DFT results

Measurements on CdTe (F-43m) at ambient pressure find a volume of 34.01 Å³/atom (diffraction). According to vdW-DF-cx, wurtzite CdTe (at 0.5 GPa) has a cell volume per atom of 34.0 Å³/atom.

At the rSCAN level, the potassium sodium vanadium fluoride KNaVF6 (F-43m) (+2% biaxial strain in the (001) plane) shows a max. atomic spin moment m_s of 0.949 Bohr magnetons.